SnSeS (P1), +0.5% biaxial strain in the (001) plane; r²SCAN+D3(BJ); hole mass (harmonic mean over directions): 0.592 m_e
Zr2SeTe3 (P3m1); rev-vdW-DF2 (remark: doubtful: it includes the strain energy of another functional's geometry); energy of formation: -0.89 eV per atom
CsCl-type MnPd; WC (remark: not the ground state); net moment: 2.21 μB per atom
hexagonal tungsten mononitride (P-6m2), ε_biax = -3% in the (0001) plane; DFT (r2SCAN); volume: 9.8 Å³ per atom [expt.: unstrained WN (P-6m2): volume 10.23 Å³/atom (diffraction)]
Sn2STe (Pm); DFT-PBE; volume: 31.4 Å³ per atom
beta-silicon carbide; DFT-PBE; shear modulus (Hill average): 186.9 GPa; Young's modulus (Hill average): 433.5 GPa; elastic constant C11: 383.4 GPa; elastic constant C12: 126.8 GPa; elastic constant C44: 240.6 GPa [expt.: shear modulus 186 GPa (β), Young's modulus 414 GPa (polycrystal, chemically vapor deposited, fully dense), C11 390 GPa (cubic), C12 142 GPa (cubic), C44 256 GPa (zinc blende (3C, beta), quoted earlier experiment)]
cubic sodium magnesium fluoride; DFT-PBEsol; mean electronic relative permittivity: 1.961; long-wavelength refractive index (mean over directions): 1.400; birefringence (extraordinary less ordinary index): 0.000 [expt.: NaMgF3 (neighborite, Pnma): size of the birefringence 0.003 (at 589 nm); NaMgF3 (orthorhombic perovskite (neighborite), Pnma): refractive index 1.364 (at 589 nm)]
Ca2HfMnO6 (Fm-3m); DFT (r2SCAN); largest spin moment on one atom: 2.780 μB
PtNi3Si4 (Pmc2_1); DFT (r2SCAN); energy of formation: -0.52 eV per atom
Ge2SSe (Pmc2_1); rVV10; volume: 23.7 Å³ per atom
NbTi3Al4 (P4/mmm); PET-OMAD-S (machine-learned potential); volume: 15.9 Å³ per atom
Sc2Pb2S5, sheet; DFT-PBEsol; mean electron mass: 0.78 electron masses
alpha-quartz GeO2 (P3221), at 4.5 GPa; HSE06@PBE; theoretical band gap: 5.37 eV [expt.: GeO2 (hexagonal, quartz type, P3121) at ambient pressure: band gap 6.6 eV]
Ge3SiO8 (C2/m); hybrid DFT (HSE06); theoretical band gap: 4.27 eV
rock-salt titanium mononitride (Fm-3m), uniaxial ε_[111] = +1.5%, ε⊥ = 0; GFN1-xTB (tight binding); energy relative to the unstrained cell: 3.076 meV/atom; uniaxial stress, positive in tension: 5.336 GPa
magnesium germanium nitride (R3m); HSE03; theoretical smallest direct gap: 1.413 eV [expt.: MgGeN2 (Pna21): band gap 4.28 eV (film, optical transmittance)]